Simulation summary

SnGe4C (P3m1), neutral Ge vacancy (next to 4 Ge), 24-atom cell by DFT (PBE) => density of states within about 0.4 eV of the Fermi energy 0.317 states/eV per atom
ZrTiGe2Si2 (F222) by PET-OMAD-S (machine-learned potential) => mean atomic volume 15.9 Å3/atom
Ge1 Ir1 (Pnma) by MACE-MPA-0 (machine-learned potential) => mean atomic volume 15.9 Å3/atom [observed: volume = 15.37 Å³/atom (diffraction)]
HfTa2WO8 (P-1) by optB88-vdW => mean atomic volume 12.0 Å3/atom
zinc-blende SiGe by PET-OMat-S (machine-learned potential) => elastic-constant Debye temperature T$_{D}$ 438.8 K
N2 Ti1 Zr1 (R$\bar{3}$m) by DFT (PBE) => density of states within about 0.4 eV of the Fermi energy 0.384 states/eV per atom
Ga1 In3 Se3 Te1 (P3m1), Ga$_{Te}$ (q = 0) defect, simulation box of 32 atoms by PBE+D3(BJ) => calculated energy separation between the highest filled and lowest empty states 0.000 eV
Ge1 Si1 W1 (I4mm), (110) face, 13.8 Å thick film by rev-vdW-DF2 => E$_{vac}$ − E$_{F}$ 4.64 eV
4H-SiC (P63mc) by PET-OMat-S+D3(BJ) (machine-learned potential) => heat of formation -0.31 eV per atom [observed: formation enthalpy = -66.6 kJ/mol (4H)]
Cl6 Fe1 Ti1 (R3) by HSEsol => magnetization M 0.50 μB per atom
Rh, (001) face, 23.0 Å thick film by WC => density of states within about 0.2 eV of the Fermi energy 1.454 states/eV per atom
InGa2P2Sb (P3m1) by PET-OMAD-S (machine-learned potential) => mean atomic volume 24.3 Å3/atom
Au1 Pt1 (R$\bar{3}$m) by PET-OMat-S (machine-learned potential) => mean atomic volume 16.6 Å3/atom
Pb3Se2Te (C2/c), (010) surface, 19.8 Å film by rev-vdW-DF2 => calculated energy gap 0.35 eV
CoSbS (P213), Cl substituting for S, 1 in 8 by DFT (PBE) (remark: doubtful: it includes the strain energy of another functional's geometry) => ΔE$_{sub}$ 0.98 eV
Cl1 Cr1 P1 (P3m1), sheet, 2L by rev-vdW-DF2 => largest atomic spin magnetic moment 2.352 μ_B